Simulation summary

At the GFN1-xTB (tight binding) level, hcp Pd (remark: without LO-TO splitting) shows a highest Γ-point phonon frequency of 184 cm⁻¹. At the PET-OMAD-S (machine-learned potential) level, Ge6S5Se (P-3m1) (remark: without LO-TO splitting) shows a highest Γ-point phonon frequency of 242 cm⁻¹. At the GGA-PBEsol level, InAlO3 (R3m) (remark: without LO-TO splitting) shows a highest Γ-point phonon frequency of 648 cm⁻¹. According to SevenNet-0 (machine-learned potential), NbBiBa$_2$O$_6$ (Amm2, orthorhombic) (remark: without LO-TO splitting) has a highest Γ-point phonon frequency of 739 cm⁻¹. At the PET-OMat-S (machine-learned potential) level, TiRuNi2Si8 (Cmmm) (remark: without LO-TO splitting) shows a highest Γ-point phonon frequency of 380 cm⁻¹. According to DFT-LDA, Ag$_3$Pd$_2$ (P4/mmm, tetragonal) (remark: without LO-TO splitting) has a highest Γ-point phonon frequency of 200 cm⁻¹. At the MACE-MPA-0+D3(BJ) (machine-learned potential) level, BaCaTi2O6 (Imm2) (remark: without LO-TO splitting) shows a highest Γ-point phonon frequency of 788 cm⁻¹. At the GGA-PBEsol level, InLiF$_2$ (P4/mmm, tetragonal) (remark: without LO-TO splitting) shows a highest Γ-point phonon frequency of 181 cm⁻¹. At the GFN1-xTB (tight binding) level, GaInP$_2$ (P3m1, trigonal) (-0.8% (0001) biaxial strain) (remark: without LO-TO splitting) shows a highest Γ-point phonon frequency of 345 cm⁻¹. When unstrained GaInP2 (alloy, F-43m) is measured, the highest zone-centre phonon is 372 cm⁻¹ (infrared transmission). According to GGA-PBE, NbAlO$_4$ (P$\bar{4}$m2, tetragonal) (remark: without LO-TO splitting) has a highest Γ-point phonon frequency of 709 cm⁻¹. At the MACE-MPA-0 (machine-learned potential) level, HfZnMgSiO$_6$ (R3, rhombohedral) (remark: without LO-TO splitting) shows a highest Γ-point phonon frequency of 679 cm⁻¹. According to r²SCAN, a 2D slab of Al$_2$SeS (remark: without LO-TO splitting) has a highest Γ-point phonon frequency of 480 cm⁻¹. According to PET-OMat-S (machine-learned potential), TiTa2Al9 (Fmmm) (+1.5% biaxial strain in the (001) plane) (remark: without LO-TO splitting) has a highest Γ-point phonon frequency of 353 cm⁻¹. At the GGA-PBE level, Sn$_2$SrCaO$_6$ (Fm$\bar{3}$m, cubic) (remark: without LO-TO splitting) shows a highest Γ-point phonon frequency of 801 cm⁻¹. At the CHGNet 0.3.0 (machine-learned potential) level, SiO2 (Imma) (remark: without LO-TO splitting) shows a highest Γ-point phonon frequency of 1211 cm⁻¹. Experiment gives SiO2 (P42/mnm) a highest zone-centre phonon of 966.2 cm⁻¹ (Raman). According to GGA-PBE, SnTiSr$_2$O$_6$ (P4/mmm, tetragonal) (remark: without LO-TO splitting) has a highest Γ-point phonon frequency of 764 cm⁻¹. At the MACE-MPA-0 (machine-learned potential) level, NiCuPt (F$\bar{4}$3m, cubic) (remark: without LO-TO splitting) shows a highest Γ-point phonon frequency of 234 cm⁻¹. At the GFN1-xTB (tight binding) level, fluorite-type CoSi$_2$ (Fm$\bar{3}$m, cubic) (-1.5% [110] uniaxial strain) (remark: without LO-TO splitting) shows a highest Γ-point phonon frequency of 342 cm⁻¹. At the r²SCAN level, LaRhSi3 (I4mm) (+1.2% shear strain between [100] and [001]) (remark: without LO-TO splitting) shows a highest Γ-point phonon frequency of 361 cm⁻¹. At the GGA-PBE level, ScInAl2N4 (I-4) (+2% biaxial strain in the (001) plane) (remark: without LO-TO splitting) shows a highest Γ-point phonon frequency of 645 cm⁻¹. At the PBE+D3(BJ) level, Sn$_2$Cu (I4/mmm, tetragonal) (remark: without LO-TO splitting) shows a highest Γ-point phonon frequency of 134 cm⁻¹. At the GGA-PBE level, GeSiO$_4$ (Cmmm, orthorhombic) (in the unit cell of TiSiO$_4$) (remark: without LO-TO splitting) shows a highest Γ-point phonon frequency of 787 cm⁻¹. At the PET-OMat-S+D3(BJ) (machine-learned potential) level, ZnSiN2 (R3m) (remark: without LO-TO splitting) shows a highest Γ-point phonon frequency of 1012 cm⁻¹. According to MACE-MPA-0 (machine-learned potential), triclinic In₂AlGaSe₆ (P1) (remark: without LO-TO splitting) has a highest Γ-point phonon frequency of 378 cm⁻¹. At the PET-OMat-S (machine-learned potential) level, cubic AlAs (remark: without LO-TO splitting) shows a highest Γ-point phonon frequency of 347 cm⁻¹. In experiments on it, the highest zone-centre phonon is 363 cm⁻¹ (zinc blende, Raman). According to SevenNet-l3i5+D3(BJ) (machine-learned potential), Cu2InGaO4 (P-3m1) (remark: without LO-TO splitting) has a highest Γ-point phonon frequency of 713 cm⁻¹. At the GGA-PBEsol level, L12 Pd3Au (Pm-3m) (-2% biaxial strain in the (110) plane) (remark: without LO-TO splitting) shows a highest Γ-point phonon frequency of 225 cm⁻¹. At the r²SCAN+rVV10 level, tetragonal Be₂RuPt (P4/mmm, no. 123) (at 2 GPa) (remark: without LO-TO splitting) shows a highest Γ-point phonon frequency of 509 cm⁻¹. At the r²SCAN level, Tc$_2$ThSi$_2$ (I4/mmm, tetragonal) ((001) biaxial strain, ε$_∥$ = +1.6%, ε$_⊥$ = 0) (remark: without LO-TO splitting) shows a highest Γ-point phonon frequency of 374 cm⁻¹. At the GGA-PBEsol level, Hg$_2$SSe (P3m1, trigonal) (in the unit cell of Cd$_2$SSe) (remark: without LO-TO splitting) shows a highest Γ-point phonon frequency of 255 cm⁻¹. According to PET-OMat-S (machine-learned potential), monoclinic HfNbV₂O₈ (C2/m, no. 12) (remark: without LO-TO splitting) has a highest Γ-point phonon frequency of 716 cm⁻¹. At the PET-OMAD-S+D3(BJ) (machine-learned potential) level, MoW$_2$Si$_6$ (C222, orthorhombic) ((001) biaxial strain, ε$_∥$ = +1%, ε$_⊥$ = 0) (remark: without LO-TO splitting) shows a highest Γ-point phonon frequency of 423 cm⁻¹.